DFT results

PET-OMat-S (machine-learned potential) run on NbAl [P-6m2], (11-20) surface, 10.3 Å film finished: surface energy = 1.68 J/m²
rev-vdW-DF2 run on tungsten(IV) sulfide (WS2) [P6_3/mmc, no. 194], nanosheet, layer count 2 finished: ionization potential = 5.43 eV [expt.: WS2 (R3m): ionisation energy 5.74 eV (film, 1 layer)]
PW91 run on PbSn3Co4Nb4 [P-43m, no. 215] finished: mean electron effective mass = 1.42 electron masses
DFT (PBEsol) run on Ga5InN6 [R3, no. 146], nickel at the gallium position (site 3 of 3), 1 of 10 replaced finished: net spin moment of the cell = 2.996 μB, largest spin moment on one atom = 1.636 μB
DFT (PBE) run on Ga3SbS4 [I4/mmm, no. 139], neutral sulfur antisite on the gallium site (site 1 of 2), simulation box of 32 atoms finished: density of states within about 0.4 eV of the Fermi level = 0.360 states/eV per atom
DFT (PBEsol) run on Al2Sc2SiO8 [C2/m, no. 12] (remark: doubtful) finished: mean electron effective mass = 1.63 electron masses
PW91 run on CoNiSi2 [P21] (remark: doubtful: it includes the strain energy of another functional's geometry) finished: formation energy = -0.48 eV per atom
MS2 run on Al4N3P [Pm], neutral Al vacancy (site 4 of 4), under +1.5% of biaxial strain in the (001) plane (on the ordered crystal's own axes), 32-atom cell finished: calculated widest gap near the Fermi level = 0.567 eV, calculated gap between filled and empty levels = 0.089 eV